Computed values

formula; space group; functional; result; measured
CsCl-type FeRh; -; r²SCAN; volume 13.4 Å³ per atom; volume 13.41 Å³/atom (diffraction)
Hf2TaC2Sb; P63/mmc; r²SCAN; formation energy -0.78 eV per atom; -